{"formula": "rhombohedral MgCoTi2O6", "sg": "#146", "case": "+3.6% uniaxial strain along [1-100]", "xc": "DFT (PBE)", "magnetic moment per atom [μB per atom]": 0.3}
{"formula": "B2 CoAl", "sg": "Pm-3m", "case": "on the lattice of CoFe", "xc": "r2SCAN meta-GGA", "magnetic moment per atom [μB per atom]": 0.1}
{"formula": "hexagonal VSe", "sg": "#194", "xc": "DFT (PBEsol)", "remark": "not the ground state", "magnetic moment per atom [μB per atom]": 1.0}
{"formula": "trigonal CoZn5O6", "sg": "#156", "case": "+2% biaxial strain in the (0001) plane, other dimensions held", "xc": "DFT (PBE)", "magnetic moment per atom [μB per atom]": 0.3}
{"formula": "BaVO2S", "sg": "Pmm2", "case": "spins ferromagnetic", "xc": "PBE+U", "magnetic moment per atom [μB per atom]": 0.2}
{"formula": "orthorhombic Co3NiB2", "sg": "#42", "case": "+1.5% uniaxial strain along [010], other dimensions held", "xc": "vdW-DF-cx", "magnetic moment per atom [μB per atom]": 0.4}
{"formula": "LiSbCr2O6", "sg": "Cmm2", "xc": "r2SCAN meta-GGA", "magnetic moment per atom [μB per atom]": 0.4}
{"formula": "LuVHg", "sg": "Fmm2", "xc": "r2SCAN meta-GGA", "magnetic moment per atom [μB per atom]": 0.0}
{"formula": "TaNbMn4", "sg": "F-43m", "xc": "r2SCAN meta-GGA", "remark": "doubtful", "magnetic moment per atom [μB per atom]": 0.9}
{"formula": "CrSBr", "case": "two-dimensional (2D) nanosheet, -2.4% uniaxial strain in its plane, at right angles to a shortest lattice vector", "xc": "WC", "magnetic moment per atom [μB per atom]": 1.0}
{"formula": "cubic LiNiGa2", "sg": "#225", "case": "on the lattice of LiPtGa2", "xc": "DFT (PBEsol)", "magnetic moment per atom [μB per atom]": 0.0}
{"formula": "rhombohedral Rb3Co2NiF9", "sg": "#166", "xc": "r2SCAN meta-GGA", "magnetic moment per atom [μB per atom]": 0.5}
{"formula": "AgTiV2O6", "sg": "Cm", "xc": "r2SCAN meta-GGA", "magnetic moment per atom [μB per atom]": 0.3}
{"formula": "monoclinic WVSe4", "sg": "#14", "case": "spins ferromagnetic", "xc": "r2SCAN+rVV10", "magnetic moment per atom [μB per atom]": 0.3}
{"formula": "hexagonal HfMn6Sn6", "sg": "#191", "xc": "DFT (PBE)", "magnetic moment per atom [μB per atom]": 1.0}
{"formula": "rhombohedral Mn2PI", "sg": "#166", "xc": "DFT (PBE)", "magnetic moment per atom [μB per atom]": 0.0}
{"formula": "cubic VNi3N", "sg": "#221", "xc": "revPBE", "magnetic moment per atom [μB per atom]": 0.5}
{"formula": "BaCo2SbAsO8", "sg": "R3", "xc": "revPBE", "magnetic moment per atom [μB per atom]": 0.5}
{"formula": "VSnS4", "sg": "P2/m", "xc": "DFT (PBE)", "magnetic moment per atom [μB per atom]": 0.1}
{"formula": "orthorhombic CsYCrO4", "sg": "#57", "xc": "r2SCAN meta-GGA", "magnetic moment per atom [μB per atom]": 0.0}
{"formula": "hexagonal VReS2Te2", "sg": "#187", "xc": "DFT (PBE)", "magnetic moment per atom [μB per atom]": 0.1}
{"formula": "tetragonal Ti2CoCu", "sg": "#123", "case": "+2% biaxial strain in the (100) plane, other dimensions held", "xc": "DFT (PBEsol)", "magnetic moment per atom [μB per atom]": 0.1}
{"formula": "tetragonal RuWO5", "sg": "#107", "xc": "DFT (PBEsol)", "magnetic moment per atom [μB per atom]": 0.1}
{"formula": "tetragonal LiAg2CrO3", "sg": "#136", "xc": "PBE+U", "magnetic moment per atom [μB per atom]": 0.0}
{"formula": "L10 CoPt", "sg": "#123", "xc": "LAK", "magnetic moment per atom [μB per atom]": 1.2, "expt.": "net moment = 1.2 μB/atom"}
{"formula": "rhombohedral MnCo3PbGa3", "sg": "#146", "case": "-1% biaxial strain in the (0001) plane", "xc": "DFT (PBEsol)", "magnetic moment per atom [μB per atom]": 0.6}
{"formula": "GdNi2Si2", "sg": "I4/mmm", "xc": "r2SCAN+rVV10", "magnetic moment per atom [μB per atom]": 1.5}
{"formula": "orthorhombic Na3Ca2VO6", "sg": "#70", "xc": "PBE+U", "magnetic moment per atom [μB per atom]": 0.0}
{"formula": "hexagonal TaMn6Al3As3", "sg": "#187", "xc": "DFT (PBEsol)", "magnetic moment per atom [μB per atom]": 0.9}
{"formula": "rhombohedral FeF3", "sg": "R-3c", "xc": "DFT (PBE)", "remark": "not the ground state", "magnetic moment per atom [μB per atom]": 1.2}
{"formula": "KNaFeF4", "sg": "I4mm", "case": "at 3 GPa", "xc": "PBE0", "magnetic moment per atom [μB per atom]": 0.0}
{"formula": "tetragonal LaCo2As2", "sg": "#139", "case": "+3% biaxial strain in the (001) plane", "xc": "DFT-LDA", "magnetic moment per atom [μB per atom]": 0.3, "expt.": "LaCo2As2 (I4/mmm): net moment = 0.176 μB/atom (with 1.98 Co atoms per formula unit, at 10 K, from the magnetisation in a field, on a polycrystal)"}